## GeSiN₂O in P1, Sb at the Ge position, 1 in every 7 substituted
DFT-PBEsol results
remark: doubtful: it relaxed to a cell whose proportions differ from the given one's by over 8%
M_tot per cell: 1 μ_B
highest spin moment of any atom: 0.218 μ_B

## Ba₂NbTiO₆ (barium niobium titanium oxide) in P4/mmm
DFT-PBEsol results
mean density of states in a window of roughly ±0.4 eV centred on E_F: 0.214 states/eV per atom

## InAlN2 in P3m1, neutral Al vacancy (site 1 of 3), 36-atom cell
DFT-PBEsol results
remark: doubtful: the moment doesn't fit the electron count, so bands are partly filled on this k-mesh
M_tot per cell: 2.411 μ_B
highest spin moment of any atom: 0.202 μ_B

## Nb₂CP MAX phase(11-20) surface, 4.9 Å thin film
DFT-PBEsol results
mean density of states in a window of roughly ±0.2 eV centred on E_F: 0.530 states/eV per atom

## Na2HgO2 in I4/mmm, (110) surface, 7.4 Å film
PBE0@PBE results
VBM depth below vacuum: 6.51 eV

## Hg2TeS in P-4m2
DFT (LDA) results
Θ_D (elastic): 131.7 K

## zincite (ZnO), (10-10)-oriented surface, 11.4 Å thin film
PBE+D3 results
VBM depth below vacuum: 5.81 eV
expt.: ionisation energy 8 eV ((10-10) face)

## FeSe in P63/mmc, As substituting for Se, 6.25% As
DFT-PBEsol results
mean density of states in a window of roughly ±0.4 eV centred on E_F: 1.043 states/eV per atom
spin polarisation of the electronic states near the Fermi level: -27.99 %
M_tot per cell: 25.45 μ_B
highest spin moment of any atom: 1.785 μ_B

## SrCuSb (strontium copper antimonide) in P6₃/mmc
DFT-r2SCAN results
lattice parameter a: 4.514 Å
c-axis length: 8.896 Å
expt.: a = 4.527, c = 8.752 Å (powder, X-ray diffraction)

## CrMnAs₂ (chromium manganese arsenide), slab model of the (010) surface, thickness ≈ 12 Å, indices referred to the ordered cell
DFT-PBE results
work function: 3.78 eV

## TeI, atomically thin sheet
PBEsol+D3 results
VBM depth below vacuum: 5.38 eV

## GaAlN2 in P3m1
DFT-PBEsol results
lattice parameter a: 3.148 Å
c-axis length: 5.100 Å
ρ_calc: 4.731 g cm⁻³
mean nearest-neighbour (NN) spacing: 1.910 Å
shortest nearest-neighbor distance: 1.899 Å

## ordered In₀.₂Al₀.₈P in R3m
DFT-PBEsol results
heat of formation: -0.48 eV per atom

## HfWN₂ (hafnium tungsten nitride) in P-6
PET-OMat-S (machine-learned potential) results
bulk modulus K: 283 GPa

## intermetallic Ta₂Ga₃(100) surface in P4/m, 22.1 Å thin film
DFT-r2SCAN results
mean density of states in a window of roughly ±0.2 eV centred on E_F: 0.441 states/eV per atom

## tetragonal LaOCl(100) surface, 8.3 Å thin film
DFT-PBE results
mean nearest-neighbour (NN) spacing: 2.549 Å
slab thickness between the outermost nuclei: 6.324 Å
shortest nearest-neighbor distance: 2.270 Å

## SnC (tin carbide) in P6₃mc, neutral Sn monovacancy (site 1 of 2), calculated in a cell of 32 atoms
HSEsol results
remark: doubtful: the moment doesn't fit the electron count, so bands are partly filled on this k-mesh
theoretical energy gap between occupied and unoccupied states: 0.000 eV
M_tot per cell: 1.498 μ_B
highest spin moment of any atom: 0.402 μ_B

## ordered CsPbI₀.₅Cl₁.₅Br in Fmmm
PBE+D3 results
remark: doubtful: the cell and its end members may not have kept one structure
mixing enthalpy with respect to P4/mmm CsPbCl₂Br and P4/mmm CsPbI₂Br: 8.041 meV atom⁻¹

## AlN (aluminum nitride) in Fm-3m, (110)-oriented surface, 10.0 Å thin film
DFT-HSE06 results
theoretical minimum direct band gap: 2.333 eV
expt.: AlN (F-43m): smallest direct gap 5.93 eV (film, spectroscopic ellipsometry)

## Au in Fm-3m, (111) surface, 16.5 Å film
DFT-PBEsol results
mean nearest-neighbour (NN) spacing: 2.901 Å
slab thickness between the outermost nuclei: 14.24 Å
shortest nearest-neighbor distance: 2.899 Å

## zinc-blende Si₀.₅Ge₀.₅(110) surface in F-43m, film thickness: 9.8 Å, termination: H
PBE0@PBE results
theoretical minimum direct band gap: 2.315 eV

## GeI₂, neutral I-on-Ge antisite in a sheet, calculated in a cell of 36 atoms
DFT-PBE results
theoretical largest spacing between adjacent energy levels near the Fermi level: 1.523 eV
theoretical energy gap between occupied and unoccupied states: 0.322 eV

## chalcopyrite ZnGeP₂, neutral P monovacancy, calculated in a cell of 32 atoms
DFT (LDA) results
remark: doubtful
M_tot per cell: 0.001 μ_B
highest spin moment of any atom: 0.000 μ_B

## BiSb₃Te₄Se₂, atomically thin sheet
DFT-HSE06 results
E_vac − E_CBM: 4.31 eV

## NiSi (nickel silicide), slab model of the (001) surface, roughly 11 Å in thickness, outermost Ni sites occupied by Pt
DFT (LDA) results
work function: 4.82 eV

## CsCl-type MnV(110) surface, 4.0 Å thin film
DFT-PBEsol results
remark: doubtful: it includes the strain energy of another functional's geometry
γ_surf: 3.31 J/m²

## WZ InAs(10-10) surface, 14.9 Å thin film
DFT-PBEsol results
VBM depth below vacuum: 4.86 eV
expt.: InAs (F-43m): ionisation energy 5.3 eV (photoemission threshold)

## stishovite (SiO₂) in P4₂/mnm, (100)-oriented surface, 12.7 Å thin film
DFT (LDA) results
theoretical band gap: 4.86 eV
expt.: bulk SiO2 (P42/mnm): optical gap 8.75 eV (single crystal, 290 K, optical absorption threshold)

## MoTiC₂ (molybdenum titanium carbide) in P-6m2, (11-20)-oriented surface, 7.1 Å thin film
DFT-PBEsol results
mean nearest-neighbour (NN) spacing: 2.009 Å
slab thickness between the outermost nuclei: 5.612 Å
shortest nearest-neighbor distance: 1.947 Å

## Mg₃SSe₂ in Imm2, In at the Mg position (next to 1 S and 3 Se), 1 in every 15 substituted
DFT-r2SCAN results
remark: doubtful: the moment doesn't fit the electron count, so bands are partly filled on this k-mesh
theoretical largest spacing between adjacent energy levels near the Fermi level: 2.457 eV
theoretical energy gap between occupied and unoccupied states: 0.000 eV

## zinc-blende AlP(110) surface, 5.8 Å thin film
DFT-PBE results
VBM depth below vacuum: 5.56 eV

## ZrSe2 in P21/c
DFT-r2SCAN results
remark: doubtful: it includes the strain energy of another functional's geometry
heat of formation: -1.46 eV per atom